Simulation summary

## AgAuCuIn (Pmm2, orthorhombic), (2,2) superlattice
WC results
remark: doubtful: it includes the strain energy of another functional's geometry
ΔEf: -0.02 eV atom⁻¹

## NiAs-type CrTe (P63/mmc)
GGA-PBEsol results
lattice constant a: 4.038 Å
lattice constant c: 5.931 Å
volumetric mass density: 7.123 g/cc
mean nearest-neighbour (NN) spacing: 2.763 Å
average bond length from Cr to its 8 closest atoms: 2.813 Å
experimental value: a = 3.99, c = 6.22 Å (NiAs type)

## wurtzite CdS (P63mc)
CHGNet 0.3.0 (machine-learned potential) results
average volume per atom: 26.2 Å3/atom
experimental value: volume 25.12 Å³/atom (diffraction)

## Ga3AlN2P2 (Cm)
MACE-MPA-0 (machine-learned potential) results
bulk modulus K: 87 GPa

## MnFeNi2Ge2 (P-3m1), 1 + 1 superlattice
revPBE results
remark: doubtful: it includes the strain energy of another functional's geometry
ΔEf: -0.17 eV atom⁻¹

## ordered GaSb0.5As0.5 (Pmn21, orthorhombic), (2,2) superlattice
GGA-PBEsol results
average bond length from As to its 4 closest atoms: 2.477 Å

## CoNiSi2Ge2 (R3m), 2 + 2 superlattice
GGA-PBEsol results
volumetric mass density: 6.436 g/cc
mean nearest-neighbour (NN) spacing: 2.314 Å
lattice constant a: 3.863 Å
lattice constant c: 19.11 Å
average bond length from Si to its 4 closest atoms: 2.342 Å
average bond length from Ge to its 4 closest atoms: 2.405 Å

## IrNi3 (R-3m, rhombohedral)
DFT-LDA results
magnetic moment: 0.53 μB per atom

## HfTiCN (P3m1, trigonal), (1,1) superlattice
DFT-LDA results
volumetric mass density: 9.925 g/cc
mean nearest-neighbour (NN) spacing: 2.172 Å
lattice constant a: 3.052 Å
lattice constant c: 5.234 Å
average bond length from N to its 6 closest atoms: 2.204 Å
average bond length from C to its 6 closest atoms: 2.187 Å

## ordered Mo0.5W0.5SiC2 (P3m1, trigonal), (2,2) superlattice
LAK results
DOS within ~0.4 eV of EF: 0.361 states/eV per atom

## NbWS2Se2 (Pm, monoclinic), (2,2) superlattice
PBE+D3(BJ) results
calculated energy gap: 0.00 eV

## GaB2N3 (P3m1, trigonal)
DFT-LDA results
remark: doubtful: it includes the strain energy of another functional's geometry
ΔEf: -0.85 eV atom⁻¹

## Co2Ni2SiGe3 (Pm), 1 + 1 superlattice
MACE-MPA-0 (machine-learned potential) results
GH: 67.23 GPa
polycrystalline Young's modulus (Hill): 175.8 GPa
highest Γ-point phonon frequency of the simulation cell: 329.3 cm^-1
polycrystalline Poisson's ratio ν (Hill average): 0.307
aggregate compressional wave velocity VP: 5.619 km s⁻¹
isotropic aggregate VS: 2.962 km s⁻¹

## ordered Sn0.5Ge0.5P0.5As0.5 (Cm, monoclinic)
GGA-PBE results
DOS within ~0.4 eV of EF: 0.267 states/eV per atom

## Fe2Sb2PS (Pm, monoclinic)
PET-OMat-S (machine-learned potential) results
ΔEf: -0.23 eV atom⁻¹

## ordered Mo0.5W0.5Se0.25Te1.75 (Pm, monoclinic), (1,1) superlattice
HSE06@PBE results
calculated energy gap: 1.14 eV

## PtSSe, sheet, two layers, turned 180°, Se over Se
PBE+D3(BJ) results
remark: doubtful
VBM depth below vacuum: 5.86 eV

## WSeTe, two-dimensional crystal, 2L, parallel, top-layer Te over bottom-layer W
DFT-LDA results
remark: doubtful
CBM depth below vacuum: 4.49 eV

## Bi2S3 (bismuth sulfide), two-dimensional crystal, bilayer, parallel stacking, S above subsurface S
rev-vdW-DF2 results
CBM depth below vacuum: 5.54 eV

## CoNi3Al8 (C2/m, monoclinic)
r²SCAN results
DOS within ~0.4 eV of EF: 0.462 states/eV per atom

## AlGaAs2 (P3m1), 1 + 1 superlattice
GGA-PBE results
GH: 39.26 GPa
polycrystalline Young's modulus (Hill): 97.84 GPa

## WTeO6 (R-3, rhombohedral), (1,1) superlattice
GGA-PBEsol results
hole conductivity effective mass (directional harmonic mean): 4.421 m_e

## ordered Y3Al0.5Ga0.5C (Fm-3m, cubic), (1,1) superlattice
SevenNet-l3i5 (machine-learned potential) results
ΔEf: -0.49 eV atom⁻¹

## KLiTa2O6 (R3)
SevenNet-l3i5 (machine-learned potential) results
average volume per atom: 12.9 Å3/atom